DFT results

Crystal & Space group & System & Theory & Remark & Volume [Å^3/atom] & expt. \\
\hline
NaLaZr₂O₆ & Fm3̄m & - & MACE-MPA-0 (machine-learned potential) & - & 14.4 & - \\
BeZnS2 & P-6m2 & - & LDA & - & 16.7 & - \\
Ba2LaNbO6 & Fm-3m & - & PBE & - & 16.7 & Ba2LaNbO6 (C2/m): volume 16.10 Å³/atom (diffraction) \\
SrEuTi₂O₆ & Fm3̄m & at 9 gigapascals & PBEsol & - & 11.2 & - \\
Ti2SeS & Imm2 & - & GFN1-xTB (tight binding) & - & 16.7 & - \\
ScTaCl8 & P2 & - & PBE+D3(BJ) & - & 26.4 & - \\
zinc tin nitride & R3m & - & LDA & - & 13.3 & - \\
RuAg & R-3m & - & PBEsol & doubtful & 14.8 & - \\
Ba2Hf2Se3Te3 & P-6m2 & at 2 GPa & PET-OMAD-S (machine-learned potential) & - & 28.8 & - \\
SnPtS₄ & C2/m & ε_biax = -1% in the (100) plane & MACE-MPA-0+D3(BJ) (machine-learned potential) & - & 20.6 & - \\
Hf₆CoNi₃Si₆ & Cm & - & PET-OMat-S (machine-learned potential) & - & 15.2 & - \\
Mo₃Mn₃IrPd & Pm & - & PBE & - & 13.8 & - \\